Computed values

rock-salt PbSe (Fm-3m)
functional: revTPSS
theoretical minimum direct band gap: 0.362 eV
measured: smallest direct gap = 0.29 eV (rocksalt, 300 K)

In2B4Sb3P3 (Amm2)
functional: PBE+D3(BJ)
average volume per atom: 20.1 Å³ per atom

fcc Pt
functional: SCAN
bulk modulus B0: 295 GPa
measured: bulk modulus = 278.3 GPa (300 K)

LaY (R-3m, #166)
functional: GGA-PBE
E_f: 0.01 eV/atom

rock-salt SbSc (Fm-3m, #225)
functional: GGA-PBE
mean density of states in a window of roughly ±0.2 eV centred on EF: 0.182 states/eV per atom
mean Fermi velocity ⟨vF⟩: 6.493 10⁵ m/s

LaScTa2O8 (Cm), +1% biaxial strain in the (001) plane
functional: GGA-PBEsol
a: 15.10 Å
b lattice parameter: 3.935 Å
c: 5.466 Å
density ρ: 6.910 g/cc
avg. NN distance rNN: 1.986 Å
shortest bond length from La to its first coordination sphere: 2.404 Å

Cd3Zn3S5Se (P3m1)
functional: MACE-MPA-0 (machine-learned potential)
E_f: -0.68 eV/atom

SnSSe, sheet
functional: GGA-PBE
theoretical minimum direct band gap: 1.361 eV

TaV2W3 (Cmmm, #65), +1.5% uniaxial strain along [100]
functional: LDA
longest V–X distance (X = first-shell neighbor): 3.147 Å
mean lateral strain ε_lat: -0.502 %

Mn2O8SSe (Amm2, #38), spins alternating (100) planes
functional: rSCAN
remark: doubtful: it includes the strain energy of another functional's geometry
energy difference ΔE with respect to the ferromagnetically initialised state: -18.70 meV per Mn atom

Al3GaO6 (Cm, #8)
functional: MACE-MPA-0 (machine-learned potential)
average volume per atom: 10.0 Å³ per atom

Al6NbTa (C2/m, #12)
functional: PET-OMAD-S (machine-learned potential)
average volume per atom: 15.6 Å³ per atom

MoTe8W3 (P-6m2, #187), +3% biaxial strain in the (0001) plane, other dimensions held
functional: rev-vdW-DF2
reciprocal of the direction-averaged inverse hole effective mass: 1.184 m_e
strain energy per atom: 21.01 meV per atom
average in-plane stress (tensile positive): 4.218 GPa

Cl3Fe (Pm-3m, #221), at 2 GPa
functional: GGA-PBEsol
a: 4.628 Å
density ρ: 2.717 g/cc
avg. NN distance rNN: 2.314 Å
shortest bond length from Cl to its first coordination sphere: 2.314 Å
longest Cl–X distance (X = first-shell neighbor): 2.314 Å
relative change in volume ΔV/V0: -3.547 %
measured: Cl3Fe (molysite, R-3) at ambient pressure: density = 2.9 g/cm³ (measured specific gravity)

hexagonal-diamond Ge (P63/mmc, #194), started as lonsdaleite
functional: GGA-PBE
energy relative to the P63/mmc phase: 6.21 meV per atom

Pb3HfTi2O9 (Pm)
functional: MACE-MPA-0 (machine-learned potential)
lowest optical phonon frequency at Γ (imaginary shown as negative): 36.45 cm-1

cubic perovskite O3RuSr
functional: GGA-PBE
remark: not the ground state; doubtful
maximum local spin moment: 1.174 μB
measured: O3RuSr (Pnma): ordered moment = 1.4 μB (for Ru, neutron powder diffraction)

cubic BaTiO3 (Pm-3m)
functional: GGA-PBE
energy relative to the P4mm phase: 11.88 meV per atom

HfSnSe2Te2 (Pm), +2.4% biaxial strain in the (100) plane
functional: rev-vdW-DF2
average volume per atom: 29.5 Å³ per atom

C8Rb (P6/mmm, #191)
functional: GGA-PBE
remark: doubtful
c: 5.833 Å

2H-Se2W, -3% biaxial strain in the (0001) plane, other dimensions held
functional: GLLB-SC
average electron effective mass: 0.38 m_e

GeGa2Se4 (R-3m)
functional: r2SCAN+rVV10
remark: doubtful: it includes the strain energy of another functional's geometry
E_f: -0.42 eV/atom

Al2SeS (P3m1)
functional: PET-MAD-S 1.6 (machine-learned potential)
remark: doubtful: it includes the strain energy of another functional's geometry
E_f: -0.92 eV/atom

GeSi (P3m1, #156), -1.5% biaxial strain in the (11-20) plane
functional: Tersoff (force field)
strain energy per atom: 5.862 meV per atom
average in-plane stress (tensile positive): -3.005 GPa

monteponite (CdO)
functional: GGA-PBE
bulk modulus B0: 127 GPa
measured: bulk modulus = 150 GPa (powder, high-pressure X-ray diffraction)

layered alpha-AlLiO2, +1.2% biaxial strain in the (0001) plane
functional: GGA-PBEsol
strain energy per atom: 3.188 meV per atom
average in-plane stress (tensile positive): 5.662 GPa

CdS5Zn4 (R3m, #160)
functional: PW91
average electron effective mass: 0.16 m_e

In3GaN4 (Pm), +2% biaxial strain in the (001) plane, other dimensions held
functional: GGA-PBEsol
strain energy per atom: 10.87 meV per atom
average in-plane stress (tensile positive): 6.013 GPa

AlPbZn (P4mm, #99)
functional: GGA-PBEsol
density ρ: 7.514 g/cc
avg. NN distance rNN: 2.767 Å
a: 3.147 Å
c: 6.686 Å
mean distance d_avg of the 9 nearest atoms from the Pb site: 3.131 Å

2H-CSi
functional: PET-MAD-S 1.6 (machine-learned potential)
E_f: -0.33 eV/atom
measured: CSi (β, cubic, F-43m): formation enthalpy = -65.3 kJ/mol, or -0.338 eV/atom (298 K)

N2TiV (P-3m1, #164)
functional: LDA
mean density of states in a window of roughly ±0.2 eV centred on EF: 0.791 states/eV per atom
mean Fermi velocity ⟨vF⟩: 2.606 10⁵ m/s
maximum local spin moment: 0.000 μB
G_VRH: 202.8 GPa
polycrystalline Young's modulus (Hill): 504.1 GPa
elastic stiffness c11: 536.3 GPa

CGeSiSn (P3m1, #156)
functional: rev-vdW-DF2
mean density of states in a window of roughly ±0.2 eV centred on EF: 0.179 states/eV per atom